Calculated properties

Within HSE, Zr2CrWTa4C8 (P-1) ((001) plane strained biaxially by +1.5%) is found to have a volume of 11 Å³/atom.
Within r²SCAN, VMo3S7Se (Cm) (-1% uniaxial deformation along [001]) is found to have a density of states within about 0.4 eV of the Fermi level of 0.287 states/eV per atom.
KRbSe2O8F2 (P1) was studied in HSEsol, where its calculated band gap equals 5.2 eV.
Within GGA-PBEsol, NaTiHfTe4 (Cm) (using the NaCrHfTe4 cell parameters) is found to have a density of states within about 0.2 eV of the Fermi level of 0.620 states/eV per atom, a spin polarisation near the Fermi level of 15.62 % and a largest spin moment on one atom of 0.219 μB.
Within GGA-PBEsol, Rb2CdSnTe4 (I-42m) is found to have an elastic constant C13 of 8.43 GPa, an elastic constant C33 of 44.45 GPa, an elastic constant C44 of 7.41 GPa, a Poisson's ratio (Hill average) of 0.273, a longitudinal speed of sound in a polycrystal of 2.378 km/s and a transverse speed of sound in a polycrystal of 1.329 km/s.
PbFCl-type BaFBr was studied in LDA, where its volume equals 24 Å³/atom. As measured, it has a volume of 25.20 Å³/atom (diffraction).
Within r2SCAN+rVV10, iron(III) iodide (C2/m) is found to have a mean distance from the Fe site to its 6 nearest neighbours of 2.766 Å.
Within r²SCAN, Nb3V5Ni (Imm2) is found to have a density of states within about 0.2 eV of the Fermi level of 1.024 states/eV per atom.
Within r²SCAN, Ba3Mg2Cu2Bi4 (P-3m1) is found to have a bulk modulus of 40 GPa.
Within MACE-MPA-0 (machine-learned potential), LiTlO (Pmmn) (remark: doubtful: it relaxed to a cell whose proportions differ from the given one's by over 8%) is found to have an energy of formation of -1.3 eV/atom.
Within HSE, MgCdC2N4 (R-3m) is found to have a mean electron mass of 0.81 m_e.
Within SCAN, Sc4Te3Se (Cmmm) (+1.2% uniaxial strain along [100]) is found to have a density of states within about 0.2 eV of the Fermi level of 0.622 states/eV per atom.
Mg6SnO8 (Fm-3m) was studied in HSE, where its volume equals 10 Å³/atom.
Within HSE, LaAu2ScO4 (C2/m) is found to have an energy of formation of -2.3 eV/atom.
Within TASK, PrSCl (P4/nmm) is found to have a largest spin moment on one atom of 1.875 μB.
Ge5Si3C6 (Cm) (+2% biaxial strain in the (001) plane, other dimensions held) was studied in GGA-PBEsol, where its density of states within about 0.4 eV of the Fermi level equals 0.104 states/eV per atom and its mean in-plane stress, positive in tension equals 6.899 GPa.